First-principles data

At the HSE06@PBE level, Ge4S2SeTe (010) [Cm] (film thickness 9.9 Å) shows an IP of 4.98 eV.
According to r²SCAN+D3(BJ)-ATM, the (11-20) surface of KCaCO3F [P-6m2] (7.7 Å film) has an IP of 5.99 eV.
At the HSE06@PBE level, a (110) film of mercury telluride HgTe (approximately 12 Å thick, with Se on the outermost Te sites) shows an IP of 5.43 eV.
According to LAK, the (11-20) surface plane of tin silicide SnSi3 [P3m1] (d_slab = 4.0 Å, hydrogen termination) has an IP of 5.71 eV.
At the vdW-DF level, scheelite-type YAsO4 (001) [I4_1/a] (film thickness 5.6 Å) shows an IP of 7.24 eV.
According to PBEsol, the (110) surface plane of gallium phosphide GaP (film thickness 5.8 Å) has an IP of 5.40 eV. Measurements on it find an ionisation energy of 6.01 eV ((110) face).
According to r²SCAN, the (110) surface of pyrite-type NiS2 [Pa-3] (3.9 Å film) has an IP of 5.58 eV.
At the vdW-DF level, the (11-20) surface plane of sodium lithium sulfide Na3LiS4 [P-6m2] (film thickness 8.6 Å) shows an IP of 4.04 eV.
According to PBE, the (100) surface plane of lead cadmium telluride Pb3CdTe4 [C2/m] (film thickness 7.3 Å) has an IP of 4.16 eV.
At the HSE06 level, HfThSi2O8 (100) [I-4m2] (film thickness 3.4 Å) shows an IP of 8.02 eV.
At the PBE level, a sheet of ScSbSeTe2 (remark: doubtful) shows an IP of 5.79 eV.
According to LDA, the (11-20) surface plane of gallium aluminum phosphide GaAlP2 [P3m1] (film thickness 5.8 Å) has an IP of 5.89 eV.
According to r²SCAN, a sheet of Mo3SeS2Te3 (remark: doubtful) has an IP of 5.63 eV.
At the revPBE level, a (110) film of zinc oxide ZnO (approximately 10 Å thick, with Cd on the outermost Zn sites) shows an IP of 5.11 eV.
According to vdW-DF-cx, a sheet of rhombohedral CrCl3 [R-3] (number of layers: 2) has an IP of 6.43 eV.
At the PBE level, the (110) surface of ZnTe [F-43m] (4.4 Å film) shows an IP of 5.40 eV. When it is measured, the ionisation energy is 5.76 eV ((110) face).
At the HSE03 level, the (100) surface plane of hafnium titanium oxide HfTiO4 [I-4m2] (film thickness 7.8 Å) shows an IP of 7.72 eV.
At the rev-vdW-DF2 level, a sheet of Sb2S3 [R-3m] (number of layers: 3) shows an IP of 5.79 eV.
At the HSEsol level, Al4PAs2Sb (11-20) [R3m] (film thickness 6.1 Å) (remark: doubtful: the step to a band edge, which was taken from another method's bands, may not hold here) shows an IP of 5.60 eV.
According to LDA, the (11-20) surface of GaAlNP [P3m1] (8.6 Å film) has an IP of 5.11 eV.
According to PBE0@PBE, CuPt-ordered In2PAs (11-20) [R3m] (film thickness 4.2 Å) has an IP of 5.94 eV.
According to PBE, the (100) surface of In2NAs [Pmn21] (5.8 Å film) has an IP of 5.13 eV.
According to TPSS, a (110) film of magnesium oxide MgO (approximately 12 Å thick, with Zn on the outermost Mg sites) has an IP of 5.67 eV.
According to PBEsol, cubic BN (110) (film thickness 7.6 Å) has an IP of 6.62 eV.